| compound | space group | system | theory | remark | result | experiment |
|---|---|---|---|---|---|---|
| Pd-Au compound PdAu | P-6m2, No. 187 | - | PBEsol | - | mean atomic volume 15.8 Å³ per atom | - |
| Cd4ZnS3Se2 | Cm, No. 8 | chlorine on the sulfur site (Cl_S) (site 1 of 3), 1 in 9 | r2SCAN | - | a 7.248 angstrom; unit-cell edge length b 4.186 angstrom; unit cell dimension c 17.39 angstrom; mean dopant-site bond length (CN = 4) 2.788 angstrom; relative change in volume per atom 2.182 % | - |
| LuSe (lutetium monoselenide) | - | (110) surface slab, about 10 Å thick, with Sn for the outermost Lu | PBEsol | - | work function 3.58 eV | - |
| Co-Pt-Ni compound CoPt2Ni | Cmmm, No. 65 | - | EAM (force field) | - | polycrystalline shear modulus in the Voigt-Reuss-Hill approximation 60.98 GPa; isotropic Young's modulus in the Voigt–Reuss–Hill (VRH) scheme 167.7 GPa; VRH Poisson's ratio 0.375 | - |
| BiVC2 (bismuth vanadium carbide) | - | nanosheet | optB88-vdW | doubtful | ionization energy 5.93 eV | - |
| In3P2As | Pmm2 | neutral In vacancy (site 1 of 4), 24-atom cell | r2SCAN | - | avg. 1NN radial relaxation around the defect (+ outward, − inward) -0.186 angstrom; largest host-atom relaxation distance 0.421 angstrom | - |
| Si6Ge5Sn | P3m1, No. 156 | - | PET-OMat-S (machine-learned potential) | - | polycrystalline shear modulus in the Voigt-Reuss-Hill approximation 46.35 GPa; isotropic Young's modulus in the Voigt–Reuss–Hill (VRH) scheme 113.4 GPa; second-order elastic constant C11 134.9 GPa; second-order elastic constant C12 36.15 GPa; second-order elastic constant C13 31.00 GPa; second-order elastic constant C33 148.5 GPa | - |
| SnSi7 (tin silicide) | Cmm2, No. 35 | - | PW91 | doubtful: it includes the strain energy of another functional's geometry | formation energy per atom 0.17 eV/atom | - |
| Mo3ReS8 (molybdenum rhenium sulfide) | Cm, No. 8 | nanosheet, 1 layer | optB86b-vdW | - | work function 4.53 eV | - |
| PbHfSi3O9 | P-6c2 | - | LAK | - | hole effective mass (harmonic mean over directions) 1.172 m₀ | - |
| TiMoC | P3m1 | - | PBE | - | electronic density of states near the Fermi level (within about 0.2 eV) 0.627 states/eV per atom; average electron speed at the Fermi level 2.003 10⁵ m/s; second-order elastic constant C11 396.2 GPa; second-order elastic constant C12 148.3 GPa; second-order elastic constant C13 113.3 GPa; second-order elastic constant C33 394.7 GPa | - |
| Na2Au2PbGe | Cm | neutral B interstitial, 24-atom cell | optB86b-vdW | - | electronic density of states near the Fermi level (within about 0.4 eV) 0.268 states/eV per atom | - |
| Mg5ZnO6 (magnesium zinc oxide) | C2/m, No. 12 | - | vdW-DF2 | doubtful: it includes the strain energy of another functional's geometry | formation energy per atom -2.84 eV/atom | - |
| zinc-blende gallium phosphide(110) surface | F-43m, No. 216 | 9.6 Å film | HSE06@PBE | - | electron affinity 4.17 eV | electron affinity = 3.45 eV (single crystal, (110) face, cleaved surface, approximate preliminary value, photoemission) |
| BaCu2O2 (barium copper oxide) | I41/amd, No. 141 | - | r2SCAN | - | conduction-band effective mass 0.37 m₀ | - |
| MoWSe4 | P-6m2 | As substituting for Se (next to 3 Mo), 1 in 16 | r2SCAN+rVV10 | doubtful: it includes the strain energy of another functional's geometry | ΔE_sub 1.56 eV | - |
| potarite (PdHg) | P4/mmm, No. 123 | (110) face, 6.3 Å film | LDA | - | electronic density of states near the Fermi level (within about 0.2 eV) 0.269 states/eV per atom | - |
| Mo2Te3S | Cm, No. 8 | nanosheet, 2 layers | HSE06@PBE | doubtful | ionization energy 5.32 eV | - |
| Hf5ZrN6 | P-6m2 | - | rSCAN | - | electronic density of states near the Fermi level (within about 0.4 eV) 0.235 states/eV per atom | - |
| GeSiO4(001) surface | P21/c, No. 14 | 4.7 Å film | PBE | - | mean distance to the closest neighbouring atom 1.674 angstrom; z_max − z_min of the slab's atomic positions 4.073 angstrom; minimum distance between any two atoms 1.629 angstrom | - |
| Al2NP(11-20) surface | P3m1, No. 156 | 7.0 Å film | HSE06 | - | ionization energy 5.81 eV | - |
| TaNbO5 (tantalum niobium oxide) | Pmc21, No. 26 | - | TPSS | doubtful: it includes the strain energy of another functional's geometry | formation energy per atom -2.68 eV/atom | - |
| Co3NiSi8 | Pmmm | neutral Si interstitial, 24-atom cell | PBEsol | - | largest host-atom relaxation distance 0.290 angstrom | - |
| TiMoN2 (titanium molybdenum nitride) | P-6m2, No. 187 | (11-20) face, 8.6 Å film | PBE | - | electronic density of states near the Fermi level (within about 0.2 eV) 0.655 states/eV per atom | - |
| W | Im-3m | (110) surface, 6.7 Å film | PBEsol | - | work function 4.92 eV | work function = 5.22 eV (bcc, (110) face) |
| InGaTe2 (indium gallium telluride) | - | lead on the gallium site (Pb_Ga) in a sheet, 1 in 9 | PBE | - | calculated maximum gap around the Fermi energy 0.531 eV; calculated energy separation between the highest filled and lowest empty states 0.000 eV | - |
| Ni-Ru compound NiRu | R-3m, No. 166 | (11-20) face, 6.6 Å film | WC | - | work function 4.33 eV | - |
| K2TiF6 | P-3m1 | Tl substituting for K, 1 in 6 | HSE06 | - | calculated maximum gap around the Fermi energy 5.279 eV; calculated energy separation between the highest filled and lowest empty states 5.279 eV | - |
| PbSe (lead selenide) | Cmcm, No. 63 | nanosheet, 1 layer | rev-vdW-DF2 | - | hole effective mass (harmonic mean over directions) 0.131 m₀ | - |
| zinc-blende aluminum phosphide(110) surface | - | 7.7 Å film | r2SCAN | - | electron affinity 4.23 eV | - |
| PdNiGeSi | Pmm2, No. 25 | - | PBE | - | electronic density of states near the Fermi level (within about 0.2 eV) 0.298 states/eV per atom; average electron speed at the Fermi level 6.248 10⁵ m/s | - |
| Ta2NbCN2 | Amm2 | (010) surface, 18.3 Å film | r2SCAN+rVV10 | - | electronic density of states near the Fermi level (within about 0.2 eV) 0.323 states/eV per atom | - |